orthorhombic BaSrMgS3 (Pnma, no. 62) | HSE06 | computed least direct gap 3.42 eV | computed band gap with spin-orbit coupling 3.41 eV
RbZnScTe3 (Cmcm) | r2SCAN+rVV10 | computed least direct gap 1.23 eV | computed band gap with spin-orbit coupling 1.00 eV
rhombohedral RbBiSeS (R3m, no. 160) | HSE06 | computed least direct gap 2.24 eV | computed band gap with spin-orbit coupling 1.31 eV | computed least direct gap with spin-orbit coupling 1.68 eV
monoclinic SrAcAgTe3 (P2_1/m, no. 11) | r2SCAN+rVV10 | computed least direct gap 1.15 eV | computed band gap with spin-orbit coupling 1.06 eV
tetragonal Sr2GaSbO6 (I4/m, no. 87) | HSE06 | computed least direct gap 3.24 eV | computed band gap with spin-orbit coupling 3.23 eV | computed least direct gap with spin-orbit coupling 3.23 eV [lab value: band gap 3.83 eV (B-site ordered tetragonal double perovskite, powder, 300 K, diffuse reflectance)]
monoclinic Ba2YF7 (P2_1/c, no. 14) | r2SCAN | computed least direct gap 7.86 eV
CsAgSnCl6 (P312) | HSE06 | computed least direct gap 3.30 eV | computed band gap with spin-orbit coupling 3.27 eV | computed least direct gap with spin-orbit coupling 3.27 eV
orthorhombic Ge(N2H6)F6·H2O (Pnma, no. 62) | HSE06 | computed least direct gap 8.20 eV | computed band gap with spin-orbit coupling 8.17 eV
orthorhombic EuFeOSe (Cmc2_1, no. 36) | HSE06 | computed least direct gap 1.78 eV
monoclinic Mg2Te3 (C2/c, no. 15) | HSE06 | computed least direct gap 2.13 eV | computed band gap with spin-orbit coupling 1.81 eV | computed least direct gap with spin-orbit coupling 1.99 eV
orthorhombic inverse perovskite Ca3SiO (Pnma, no. 62) | HSE06 | computed least direct gap 0.61 eV | computed band gap with spin-orbit coupling 0.60 eV [lab value: band gap 0.87 eV (powder, diffuse reflectance)]
CrTa2O6 (P-1) | HSE06 | computed least direct gap 1.18 eV | computed band gap with spin-orbit coupling 1.16 eV